First-principles data

Within r²SCAN, orthorhombic nickel germanide is found to have an incompressibility of 149 GPa. Within r²SCAN+U, KCuO2 [Fd-3m] is found to have an incompressibility of 111 GPa. Within r²SCAN, cubic AuZn [No. 198] is found to have an incompressibility of 131 GPa. Measurements on AuZn (Pm-3m) find a bulk modulus of 138.4 GPa (single crystal, from measured elastic constants). Within r²SCAN, monoclinic Mn5NiSi6 [No. 4] is found to have an incompressibility of 186 GPa. monoclinic Pr2Co2Al [No. 15] was studied in r²SCAN, where its incompressibility equals 66 GPa. Within GGA-PBEsol, ScTiMn3Ge [P63mc] is found to have an incompressibility of 190 GPa. tetragonal PbSnTe2 [No. 123] was studied in r²SCAN+rVV10, where its incompressibility equals 46 GPa. Within r²SCAN, LiF [P63/mmc] is found to have an incompressibility of 77 GPa. Experiment gives LiF (rocksalt, Fm-3m) a bulk modulus of 70 GPa (adiabatic). Within r²SCAN, cubic W3Mo4Mn [No. 229] is found to have an incompressibility of 263 GPa. monoclinic Na4Cu5O10 [No. 12] was studied in r²SCAN, where its incompressibility equals 52 GPa. hexagonal CoPd6PtSi4 [No. 189] was studied in r²SCAN, where its incompressibility equals 188 GPa. Within r²SCAN+rVV10, orthorhombic MgMn2Te3 [No. 36] is found to have an incompressibility of 41 GPa.